[PET-OMat-S (machine-learned potential)] Cd2SO (space group P4/mmm), +1% isotropic strain within the (110) plane: atomic volume = 17.6 Å³/atom
[PBEsol] EuGe2-type calcium disilicide, -0.75% isotropic strain within the (11-20) plane: atomic volume = 20.7 Å³/atom [measured: unstrained CaSi2 (P-3m1): volume 22.25 Å³/atom (diffraction)]
[LDA] LiZnAuSn (space group F-43m), at 4.5 GPa: atomic volume = 15.9 Å³/atom
[MACE-MPA-0 (machine-learned potential)] NaLaZr2O6 (space group Imm2): atomic volume = 13.9 Å³/atom
[SevenNet-0+D3(BJ) (machine-learned potential)] GeSi2O6 (space group C2), +1% isotropic strain within the (100) plane: atomic volume = 13.2 Å³/atom
[PBE] L12 Fe3Pd (space group Pm-3m), spins alternating (111) planes: atomic volume = 12.6 Å³/atom [measured: Fe3Pd (Pm-3m): volume 13.91 Å³/atom (diffraction)]
[SevenNet-0 (machine-learned potential)] CdZnS2 (space group P3m1), P3m1 order with 38% unlike pairs: atomic volume = 23.1 Å³/atom
[PBE] ordered W0.2Mo0.8 (space group Fmmm): atomic volume = 15.9 Å³/atom
[PBEsol] fcc cobalt, magnetic moments reversed on every other (001) plane: atomic volume = 9.8 Å³/atom [measured: Co (Fm-3m): volume 11.13 Å³/atom (291 K, diffraction)]
[PBE] Ru2IrNi (space group P2/m), pressurized to 20 GPa: atomic volume = 12.6 Å³/atom
[SevenNet-l3i5 (machine-learned potential)] SnSi5C6 (space group Cm), [001] axis strained uniaxially by +0.75%: atomic volume = 11.4 Å³/atom
[MACE-MPA-0 (machine-learned potential)] Hf2NbO6 (space group P-3m1): atomic volume = 10.8 Å³/atom
[PBE] MgNiO2 (space group C2/m), -0.75% isotropic strain within the (001) plane (remark: doubtful): atomic volume = 9.3 Å³/atom
[LDA] PbMn2GeO6 (space group P4mm): atomic volume = 11.1 Å³/atom
[RPBE] ordered Sn0.5Ge0.5 (space group F-43m): atomic volume = 31.1 Å³/atom
[PET-OMAD-S (machine-learned potential)] Li2AuIn (space group F-43m): atomic volume = 16.7 Å³/atom [measured: volume 16.90 Å³/atom (diffraction)]
[PBEsol] LiRhGa2 (space group Fm-3m): atomic volume = 13.4 Å³/atom [measured: volume 13.55 Å³/atom (diffraction)]
[PBE] Hf2ZrVO8 (space group Pmm2): atomic volume = 10.9 Å³/atom
[PET-OMat-S (machine-learned potential)] Mg2Cd2SSeTe2 (space group Pmm2), -1% biaxial strain in the (001) plane: atomic volume = 30.4 Å³/atom
[PBE] Pb3Zr2TiO9 (space group Pm): atomic volume = 14.5 Å³/atom
[MACE-MPA-0 (machine-learned potential)] W4Ti3 (space group I4mm): atomic volume = 16.3 Å³/atom
[PBE] Ta2TiVC4 (space group P2/m), +3% biaxial strain in the (001) plane: atomic volume = 10.8 Å³/atom
[MACE-MPA-0 (machine-learned potential)] Ni3Fe (space group P-6m2): atomic volume = 11.2 Å³/atom [measured: Ni3Fe (Pm-3m): volume 11.14 Å³/atom (diffraction)]
[LDA+SOC] simple cubic antimony: atomic volume = 28.3 Å³/atom [measured: volume 31.55 Å³/atom (diffraction)]